PBE predicts that Ba<sub>4</sub>Zn<sub>2</sub>AsPBi<sub>2</sub> [#8] has an avg. distance from As to its 2 NNs of 2.623 Å and an avg. distance from P to its 2 NNs of 2.493 Å.
PBE predicts that ZrBe5 [R32] has a ρ<sub>0λ</sub> along c of 21.95 10⁻¹⁶ Ω m².
rSCAN gives C40 NbSi<sub>2</sub> a mean density of states in a window of roughly ±0.4 eV centred on E<sub>F</sub> of 0.300 states/eV per atom.
PBE predicts that rock-salt HfC(001) surface (film thickness 9.2 Å) has a mean density of states in a window of roughly ±0.2 eV centred on E<sub>F</sub> of 0.154 states/eV per atom.
rSCAN gives V substituting for Ta in TaWS2Se2 [P3m1] (1 in 4) a mean density of states in a window of roughly ±0.4 eV centred on E<sub>F</sub> of 0.207 states/eV per atom, a spin polarization P close to the Fermi level of 5.43 %, a total magnetization of the cell of 2.039 Bohr magnetons and a maximum local spin moment of 1.459 Bohr magnetons.
PBE+D3 gives rock-salt LiH(110) surface (film thickness 9.9 Å) (remark: doubtful: it includes the strain energy of another functional's geometry) a surface energy γ of 1.00 J/m^2.
PBE predicts that IrRu(11-20) surface [#187] (film thickness 8.2 Å) has a work function Φ of 4.74 eV.
HSE06@PBE gives a neutral native sulfur interstitial in molybdenite (MoS<sub>2</sub>) [#194] (24-atom supercell at +0.75% (0001) epitaxial strain) a calculated largest energy gap near the Fermi level of 0.876 eV and a calculated HOMO-LUMO energy gap ΔE<sub>HL</sub> of 0.876 eV.
PBEsol predicts that Hg<sub>3</sub>Li(0001) surface [#194] (film thickness 9.6 Å) (remark: doubtful) has a mean density of states in a window of roughly ±0.2 eV centred on E<sub>F</sub> of 0.464 states/eV per atom.
PBEsol predicts that the (010) surface of MgZnO2 [C2/m] (7.5 Å film) has a surface energy γ of 1.94 J/m^2.
PBE predicts that hcp Y(10-10) surface (film thickness 9.3 Å) has a work function Φ of 3.29 eV. In experiments on Y (P63/mmc), the work function is 3.1 eV (photoelectric measurement).
PBE0 gives Zn<sub>5</sub>S<sub>2</sub>Te<sub>3</sub>(11-20) surface [#160] (film thickness 8.2 Å) a calculated bandgap energy of 3.49 eV.
PBE+D3(BJ) predicts that a free-standing 2D crystal of InSbTe<sub>3</sub> [#160] (number of layers: 2) has an average nearest-neighbor distance of 2.972 Å, a height difference Δz between the highest and lowest atoms of 16.90 Å and an average spacing between adjacent layers of 9.804 Å.
PBEsol predicts that a neutral palladium-on-germanium antisite in NiPdGe [#129] (24-site supercell, all Δμ = 0 relative to the elemental phases) has an E<sub>form</sub> of 2.42 eV.
PBE predicts that In substituting for Au in YAu4Ag [F-43m] (1 in 16) has a mean density of states in a window of roughly ±0.4 eV centred on E<sub>F</sub> of 0.444 states/eV per atom.
r2SCAN gives Sn<sub>2</sub>ZnNi [#164] a mean density of states in a window of roughly ±0.2 eV centred on E<sub>F</sub> of 0.363 states/eV per atom and an average v<sub>F</sub> of 9.362 10⁵ m/s.